Computed values

DFT-PBEsol predicts that FePt (P-6m2) has a formation energy of -0.1 eV per atom. When FePt (P4/mmm) is measured, the formation enthalpy is -46 kJ/mol (high-temperature direct synthesis calorimetry).

rSCAN gives Al2CoNi (P4/mmm) a formation energy of -0.6 eV per atom.